DFT results

## Ga2Al2Sb3As [P3m1]
DFT-PBEsol results
remark: doubtful: the cell and its end members may not have kept one structure
ΔE_mix vs. P3m1 GaAlSb2 and P3m1 GaAlAs2: 16.58 meV/atom

## Na4TeO5 [P-1]
DFT-PBE results
cell volume per atom: 13 Å^3/atom
experiment: volume = 11.88 Å³/atom (diffraction)

## Fe-Ni-Zn compound Fe2Ni3Zn [Pmmm], neutral Fe-on-Ni antisite defect (next to 4 Fe, 4 Ni and 4 Zn), 36-atom cell
DFT-PBEsol results
N(E) within ~0.4 eV of E_F: 0.796 states/eV per atom
electron spin polarization in an energy window around E_F: -31.90 %
net magnetic moment of the simulation cell (spin only): 39.66 Bohr magnetons
maximum local spin moment: 2.484 Bohr magnetons

## SnSeS [Imma]
DFT-r2SCAN results
lattice parameter a: 7.471 Å
unit-cell parameter b: 7.690 Å
c lattice constant: 10.62 Å
theoretical density: 5.000 g/cm^3
mean nearest-neighbour distance: 2.630 Å
smallest interatomic separation: 2.592 Å

## ScSbGa2YN5 [Imm2]
PET-OMAD-S (machine-learned potential) results
cell volume per atom: 14 Å^3/atom

## SnGe2SeTe2 (010) surface [P3m1], 4.2 Å film
DFT-PBE results
computed energy gap: 0.8 eV

## wurtzite ZnSe [P6_3mc], Sb at the Se position, under +0.75% of biaxial strain in the (0001) plane, 1 in 18
DFT-PBEsol results
remark: doubtful: the moment doesn't fit the electron count, so bands are partly filled on this k-mesh
net magnetic moment of the simulation cell (spin only): 0.727 Bohr magnetons
maximum local spin moment: 0.134 Bohr magnetons

## zirconium copper silicide (ZrCuSi2) [P4/nmm], (100) surface, 5.5 Å film
RPBE results
E_vac − E_F: 4.1 eV

## orthorhombic BaBr2 (001) surface [Pnma], 4.9 Å film
PBEsol+D3(BJ) results
remark: doubtful: it includes the strain energy of another functional's geometry
specific surface energy: 0.3 J/m²

## InAlGa2AsPSb2 [Cm]
DFT-PBEsol results
avg. distance from Ga to its 4 NNs: 2.551 Å
avg. distance from Al to its 4 NNs: 2.563 Å

## Ba-Sr-Bi compound BaSrBi [Imm2]
DFT-PBE results
softest optical mode frequency at q = 0 (negative if unstable): 36.92 cm⁻¹

## hexagonal LaCl3 [P6_3/m]
PET-OMat-S+D3(BJ) (machine-learned potential) results
cell volume per atom: 26 Å^3/atom

## Ga8Se5Te3, sheet
PBEsol+D3(BJ) results
m_h* (harmonic average over directions): 2.363 m_e

## Au-Zn compound AuZn [P6_3/mmc]
DFT-PBEsol results
ΔE_f: -0.1 eV per atom
experiment: AuZn (Pm-3m): formation enthalpy = -46.1 kJ/mol (298 K)

## Ag, (10-10) film, about 10 Å thick, with Pd for the outermost Ag
DFT-PBE results
N(E) within ~0.2 eV of E_F: 0.327 states/eV per atom

## tantalum boride (Ta3B2) [P4/mbm], neutral Ta vacancy (12-fold site), 30-atom cell
DFT-r2SCAN results
N(E) within ~0.4 eV of E_F: 0.315 states/eV per atom